| Formula | Space group | System | Theory | Remark | Largest single-site spin moment (m_max) [μ_B] | experiment |
|---|---|---|---|---|---|---|
| Li2CoNiO4 | C2/m | - | PBEsol | doubtful | 0.803 | - |
| caesium trivanadate | P2₁/m, no. 11 | - | r2SCAN | - | 0.000 | - |
| K14Co2O9 | P-3 | - | r2SCAN | - | 2.580 | - |
| KBa₂V₃O₉ | P3̄m1, no. 164 | - | PBE+U | - | 0.940 | - |
| WVS₄ | Cmmm, no. 65 | - | PBE | doubtful | 0.393 | - |
| MnSi₂O₅ | C2/c, no. 15 | spins alternating (001) planes | r2SCAN | - | 4.100 | - |
| strontium manganese trioxide | I4/mcm, no. 140 | - | SCAN | - | 2.579 | SrMnO3 (Pm-3m): ordered moment 2.6 μB (for Mn, 77 K, neutron diffraction) |
| Cs₃CuF₅ | P4/mbm, no. 127 | +3% uniaxial strain along [110] | PBEsol+U | - | 0.000 | - |
| MnNi | Amm2 | - | r2SCAN | - | 3.245 | - |
| Li2Ag3FeF8 | R-3m | - | PBE+U | - | 4.430 | - |
| FeZrO₃ | R3̄, no. 148 | on the lattice of MnZrO3 | PBEsol | - | 3.552 | - |
| NaMn₃O₂F₆ | P2₁/c, no. 14 | - | r2SCAN | - | 3.940 | - |